Computed values

tetragonal cobalt digermanide (CoGe₂) (P4₂/mnm), biaxial ε∥ = +1%, (001) plane / r2SCAN meta-GGA / cell volume per atom: 17 Å³ per atom
Sc5Ge3 (P63/mcm), +1.5% biaxial strain in the (0001) plane / r2SCAN meta-GGA / elastic strain energy: 6.704 meV per atom / mean biaxial stress (tension positive): 3.461 GPa
tetragonal Fe₃Pt₁₂Al (P4/mmm), biaxial ε∥ = +0.75%, (001) plane / HSE06 hybrid DFT / magnetization M: 0.4 μB per atom
cubic RhGa₂ (Fm3̄m) / r2SCAN meta-GGA (remark: doubtful) / polycrystalline transverse sound velocity: 1.687 km s⁻¹ / elastic Debye temperature θD: 223.1 K
tetragonal Nb₂RuPt₃Si₄ (P4̄m2), 15 GPa / DFT (PBEsol) / electronic density of states near the Fermi level (within about 0.2 eV): 0.506 states/eV per atom
orthorhombic NbW (Cmmm) / DFT (PBEsol) (remark: doubtful) / relative energy E_rel (reference: Fd3̄m ordering): 13.37 meV per atom
monoclinic AgAu₇CuSn₂ (Cm) / DFT-LDA / electronic density of states near the Fermi level (within about 0.4 eV): 0.317 states/eV per atom
orthorhombic TiNbMo₁₄ (Cmmm) / r2SCAN meta-GGA / a-axis length: 6.330 Å / b-axis lattice constant: 8.958 Å / unit-cell parameter c: 8.930 Å / mass density: 9.733 g/cm³ / avg. NN distance rNN: 2.723 Å
tetragonal CsK₂AsO₄ (I4̄2m), [110] axis strained uniaxially by +0.5% / MACE-MPA-0 (machine-learned potential) / cell volume per atom: 21 Å³ per atom
monoclinic lanthanum pyrosilicate (La₂Si₂O₇) (C2/m) / MACE-MPA-0 (machine-learned potential) / Hill shear modulus: 28.56 GPa / Hill-averaged Young's modulus: 78.99 GPa / VRH Poisson's ratio: 0.383 / longitudinal wave speed cL in a polycrystal: 5.782 km s⁻¹ / polycrystalline transverse sound velocity: 2.520 km s⁻¹ / elastic Debye temperature θD: 343.8 K
cubic Li₂BeSi (F4̄3m) / HSE06 hybrid DFT / theoretical minimum vertical band gap: 1.446 eV
Ru2CoNiSi4 (Cmmm), +0.5% biaxial strain in the (010) plane / r2SCAN meta-GGA / elastic strain energy: 0.406 meV per atom / mean biaxial stress (tension positive): 1.172 GPa
WTiIr2O8 (Cmm2), +0.5% biaxial strain in the (100) plane / DFT-LDA / cell volume per atom: 11 Å³ per atom
tetragonal CoFe₂Zn (P4mm) / HSE06 hybrid DFT / magnetization M: 1.9 μB per atom
orthorhombic ordered Ba₀.₂₅Ca₀.₇₅S (Cmmm), ordered Imma structure / HSE06 hybrid DFT / E_form: -2.2 eV per atom
tetragonal YPd₅Al₂ (I4/mmm), 20 GPa / r2SCAN meta-GGA / electronic density of states near the Fermi level (within about 0.2 eV): 0.226 states/eV per atom
rhombohedral CsClF₆ (R3̄) / DD-r²SCANH / strong-absorption onset (α = 10 μm⁻¹): 6.949 eV / reflectivity at 589 nm: 5.837 % / refractive index at a wavelength of 589 nm: 1.637 / extinction coefficient k at 589 nm: 0.000 / refractive index at a wavelength of 193 nm: 2.148 / extinction coefficient k at 193 nm: 0.000
monoclinic C₂H₆Se₆ (P2₁/c), [010] axis strained uniaxially by -1.5% / rVV10 / cell volume per atom: 18 Å³ per atom
Cd6MnTe7 (R3m) / DFT (PBEsol) / largest single-site spin moment (m_max): 4.266 μB
MgCu5S5Se (P3m1) / PBEsol+DMFT / maximum long-time d-shell magnetic moment in the paramagnetic phase: 0.035 μB / largest equal-time local magnetic moment of any d shell: 0.563 μB / mass enhancement m*/m: 1.036
beta-diplutonium trioxide, [112̄0] axis strained uniaxially by +3.6% / SOGGA11 / largest single-site spin moment (m_max): 4.941 μB; vs experiment: Pu2O3 (P-3m1): ordered moment = 0.6 μB (for Pu, below 19 K, by neutron diffraction, on a polycrystal)
tetragonal BaMg₂LaCo (P4/mmm) / AM05 / electronic density of states near the Fermi level (within about 0.2 eV): 0.729 states/eV per atom
orthorhombic ordered Ga₀.₈Al₀.₂As₀.₄Sb₀.₆ (Imm2), +2% biaxial strain in (100), no Poisson relaxation / HSE06 hybrid DFT / avg. NN distance rNN: 2.560 Å / shortest As nearest-neighbour distance: 2.507 Å / first-shell As bond distance (max.): 2.539 Å
Ni3Fe (Pmmn), -3% biaxial strain in the (001) plane / EAM (force field) / cell volume per atom: 11 Å³ per atom; vs experiment: unstrained Ni3Fe (Pm-3m): volume = 11.14 Å³/atom (diffraction)
orthorhombic ZrCoGe (Pnma), biaxial ε∥ = +1%, (001) plane / MS1 / electronic density of states near the Fermi level (within about 0.4 eV): 0.655 states/eV per atom
MoNb5Co4Ni2 (Imm2) / DFT (PBEsol) / E_form: -0.1 eV per atom
monoclinic SrCaIrGaO₆ (Cm) / DFT (PBEsol) / cell volume per atom: 12 Å³ per atom
orthorhombic MgAgZn₂Se₄ (Ama2) / PET-OMat-S (machine-learned potential) / cell volume per atom: 25 Å³ per atom
orthorhombic LaZn₂ (Imma), biaxial ε∥ = -0.75%, (010) plane / DFT (PBEsol) / electronic density of states near the Fermi level (within about 0.2 eV): 0.787 states/eV per atom / elastic strain energy: 1.050 meV per atom
trigonal SrNi₂O₆ (P3̄1m), fixed SrPt₂O₆ cell / PBEsol+DMFT / maximum long-time d-shell magnetic moment in the paramagnetic phase: 0.097 μB / largest equal-time local magnetic moment of any d shell: 1.197 μB / mass enhancement m*/m: 1.059
Co2AlGa2 (P-3m1) / HSE06 hybrid DFT / theoretical bandgap energy: 0.0 eV
Ba2AlO4 (I4/mmm) / SCAN+rVV10 / electronic density of states near the Fermi level (within about 0.2 eV): 1.028 states/eV per atom